{"formula": "Au1 Li3 Se2", "sg": "Ibam, no. 72", "xc": "HSE06 hybrid DFT", "calculated smallest direct gap [eV]": 3.04}
{"formula": "H1 Lu1 O2", "sg": "P-42_1m, no. 113", "xc": "HSE06 hybrid DFT", "calculated smallest direct gap [eV]": 6.52, "calculated density [g/cc]": 8.67}
{"formula": "Fe1 Ge1 Mn1 O4", "sg": "Cmc2_1, no. 36", "xc": "r²SCAN+U", "calculated smallest direct gap [eV]": 1.56}
{"formula": "zinc-blende BeS", "sg": "F-43m", "xc": "r²SCAN+rVV10", "calculated smallest direct gap [eV]": 6.19}
{"formula": "Cl2 Mo1", "sg": "C2/m, no. 12", "xc": "r²SCAN+D4", "calculated smallest direct gap [eV]": 1.61}
{"formula": "Na1 Sb1", "sg": "P2_1/c, no. 14", "xc": "HSE06 hybrid DFT", "calculated smallest direct gap [eV]": 1.09, "calculated band gap including spin-orbit coupling [eV]": 0.89, "calculated density [g/cc]": 4.03, "decomposition energy ΔE_d (compound minus competing phases) [meV per atom]": -32, "expt.": "band gap 0.82 eV, density 4.03 g/cm³ (monoclinic, calculated from crystal structure)"}
{"formula": "CsTaSe3", "sg": "P63mc", "xc": "HSEsol", "calculated smallest direct gap [eV]": 0.56, "calculated density [g/cc]": 6.09, "decomposition energy ΔE_d (compound minus competing phases) [meV per atom]": 7}
{"formula": "Ca1 F3 Li1", "sg": "Pnma, no. 62", "xc": "HSE06 hybrid DFT", "calculated smallest direct gap [eV]": 10.51}
{"formula": "CsLiSO4", "sg": "P63", "xc": "r²SCAN0", "calculated smallest direct gap [eV]": 8.47, "calculated density [g/cc]": 3.48, "decomposition energy ΔE_d (compound minus competing phases) [meV per atom]": 9}
{"formula": "Ca(OH)2·H2O", "sg": "Pmc21", "xc": "r²SCAN+rVV10", "calculated smallest direct gap [eV]": 5.27}
{"formula": "Cs3(N3)Se", "sg": "P-421m", "xc": "HSE06 hybrid DFT", "calculated smallest direct gap [eV]": 2.66}
{"formula": "Cu1 La2 O6 Ti1", "sg": "P2_1/c, no. 14", "xc": "r2SCAN meta-GGA", "calculated smallest direct gap [eV]": 0.84}
{"formula": "RbBiHf2O6", "sg": "R3", "xc": "HSEsol", "calculated smallest direct gap [eV]": 5.10, "calculated density [g/cc]": 8.78}
{"formula": "Cl3 K2 Tl1", "sg": "Cmmm, no. 65", "xc": "PBE0", "calculated smallest direct gap [eV]": 5.68, "calculated density [g/cc]": 3.83}
{"formula": "Mn1 O1", "sg": "Pmn2_1, no. 31", "xc": "r²SCAN+U", "calculated smallest direct gap [eV]": 1.13}
{"formula": "Ca2 Cl1 Fe1 O3", "sg": "P4/nmm, no. 129", "xc": "r²SCAN+U", "calculated smallest direct gap [eV]": 2.85, "expt.": "optical gap 2.19 eV (from a direct-gap Tauc fit, at an unstated temperature, by optical absorption)"}
{"formula": "HgSnF6", "sg": "R-3", "xc": "HSE06 hybrid DFT", "calculated smallest direct gap [eV]": 4.45}
{"formula": "Bi1 Li1 O2", "sg": "P4mm, no. 99", "xc": "HSE06 hybrid DFT", "calculated smallest direct gap [eV]": 2.50}
{"formula": "O6 Pb2 Sr1 W1", "sg": "R3, no. 146", "xc": "HSE06 hybrid DFT", "calculated smallest direct gap [eV]": 3.86}
{"formula": "Ba3 Br3 Ir1", "sg": "Pm-3m, no. 221", "xc": "HSE06 hybrid DFT", "calculated smallest direct gap [eV]": 1.59}
{"formula": "Mn1 Na3 O5 Zn1", "sg": "P2_1, no. 4", "xc": "r2SCAN meta-GGA", "calculated smallest direct gap [eV]": 1.82}
{"formula": "Ag1 La1 O4 Ti1", "sg": "P4/nmm, no. 129", "xc": "HSE06 hybrid DFT", "calculated smallest direct gap [eV]": 3.27}
{"formula": "Cd1 Ga1 In1 S4", "sg": "R3m, no. 160", "xc": "HSE06+D3", "calculated smallest direct gap [eV]": 1.45, "calculated density [g/cc]": 4.52, "decomposition energy ΔE_d (compound minus competing phases) [meV per atom]": 92, "expt.": "Cd1 Ga1 In1 S4 (phase not stated): smallest direct gap 2.85 eV (single crystal, 77 K, optical absorption edge); Cd1 Ga1 In1 S4 (trigonal): density 4.455 g/cm³ (X-ray density)"}
{"formula": "Cs2 I7 Ta1", "sg": "Fm-3m, no. 225", "xc": "HSE06 hybrid DFT", "calculated smallest direct gap [eV]": 0.75}
{"formula": "Cr2 Fe1 Se4", "sg": "C2/m, no. 12", "xc": "HSE06 hybrid DFT", "calculated smallest direct gap [eV]": 1.76}
{"formula": "Cu1 Pr1 Te2", "sg": "P2_1/c, no. 14", "xc": "DFT (PBE)", "remark": "4f levels left out", "calculated smallest direct gap [eV]": 0.48}
{"formula": "Cl7 Mg1 Na1 S1", "sg": "R3, no. 146", "xc": "HSE06 hybrid DFT", "calculated smallest direct gap [eV]": 4.04}
{"formula": "Ag1 Bi1 Cd2 Se4", "sg": "P3m1, no. 156", "xc": "HSE06 hybrid DFT", "calculated smallest direct gap [eV]": 1.38}
{"formula": "Cl6 Rb2 Sb1", "sg": "C2/m, no. 12", "xc": "HSE06 hybrid DFT", "calculated smallest direct gap [eV]": 1.02}
{"formula": "Hf3 O8 Ti1", "sg": "P-43m, no. 215", "xc": "r²SCANh", "calculated smallest direct gap [eV]": 4.96, "calculated density [g/cc]": 9.24, "decomposition energy ΔE_d (compound minus competing phases) [meV per atom]": 34}
{"formula": "YScSnI2", "sg": "P2/m", "xc": "HSE06 hybrid DFT", "calculated smallest direct gap [eV]": 0.24}
{"formula": "NaBa2NbO4(O2)", "sg": "Imm2", "xc": "HSE06 hybrid DFT", "calculated smallest direct gap [eV]": 4.82}